{"compound": "CdZn3O4", "space_group": "P3m1", "method": "r2SCAN, without spin-orbit coupling, over all directions", "CBM effective mass [mₑ]": 0.16}
{"compound": "tetragonal BiOCl", "lab value": "volume 18.59 Å³/atom (diffraction)", "method": "r2SCAN", "atomic volume [Å³ per atom]": 19.2}
{"compound": "farringtonite Mg3(PO4)2", "space_group": "P21/c", "lab value": "formation enthalpy -3780.7 kJ/mol, or -3.0141 eV/atom (farringtonite, 298 K)", "method": "r2SCAN+rVV10", "E_f [eV per atom]": -2.89}
{"compound": "rhombohedral ScSbSe3", "space_group": "R3m, No. 160", "method": "optB86b-vdW", "D_calc [g/cc]": 5.28, "formation energy with respect to competing phases [meV/atom]": 28}
{"compound": "orthorhombic ErCoGe", "space_group": "Pnma, No. 62", "method": "r2SCAN", "E_f [eV per atom]": -0.67}
{"compound": "orthorhombic LaIr2B2", "space_group": "Fddd, No. 70", "method": "r2SCAN", "bulk modulus K [GPa]": 197}
{"compound": "Bi2NiO6", "space_group": "P42/mnm", "method": "r2SCAN+U+rVV10", "atomic volume [Å³ per atom]": 12.5}
{"compound": "NiAs-type VP", "space_group": "P6_3/mmc, No. 194", "system": "nonmagnetic calculation", "method": "r2SCAN", "shear modulus [GPa]": 116, "elastic modulus (E) [GPa]": 287}
{"compound": "tetragonal TiPd7Pb2", "space_group": "I4/mmm, No. 139", "system": "(001) surface plane", "method": "r2SCAN", "γ_surf [J m⁻²]": 0.65}
{"compound": "rhombohedral Sc3AsTe2", "space_group": "R-3m, No. 166", "system": "(01-12) surface plane", "method": "r2SCAN+rVV10", "work function [eV]": 3.76}
{"compound": "orthorhombic Ba3ScBi3", "space_group": "Cmce, No. 64", "system": "Pb on the Bi site", "method": "the study of a defect (r2SCAN+rVV10, against HSE06's band edges, with one trapped carrier's self-interaction removed)", "E_f(defect) at EF = (EV + EC)/2 for the most favorable chemical potentials [eV]": 0.69}
{"compound": "monoclinic BaS4O13", "space_group": "C2/c, No. 15", "method": "r2SCAN", "E_f [eV per atom]": -1.61}
{"compound": "YO", "space_group": "R-3m", "system": "(01-12) surface", "method": "r2SCAN", "remark": "on (01−12), with the saddle 1.74 eV below the gas", "r2SCAN activation energy for N2 dissociation from the gas phase [eV]": 0.00}
{"compound": "rhombohedral Th2C", "space_group": "R-3m, No. 166", "method": "r2SCAN+rVV10", "D_calc [g/cc]": 10.64, "formation energy with respect to competing phases [meV/atom]": 41, "E_coh [eV per atom]": 7.02, "DOS at the Fermi level [per eV per atom]": 0.74}
{"compound": "rhombohedral Sc6WO12", "space_group": "R-3, No. 148", "method": "HSE06", "calculated band gap Eg [eV]": 4.68}
{"compound": "cubic Ti3SnC", "space_group": "Pm-3m, No. 221", "system": "nonmagnetic calculation", "method": "r2SCAN", "E_f [eV per atom]": -0.64}